DFT results

We ran r2SCAN meta-GGA on ordered Sr0.75Ca0.25O (Pm-3m) and found that its electronic permittivity by r2SCAN is 3.53. When TlInS2-III (P63/mmc) is calculated with DD-r²SCANH with spin-orbit coupling, the computed band gap is 1.02 eV. Experimentally, TlInS2 (layered, C2/c) has a band gap of 2.28 eV (fundamental absorption edge). When inverse spinel magnesium ferrite (Imma) is calculated with r²SCAN+U, the computed least direct gap is 2.27 eV. When ordered Mg0.125Zn0.875Se (F-43m) is calculated with r2SCAN meta-GGA, the shear modulus is 28 GPa and the Young's modulus is 72 GPa.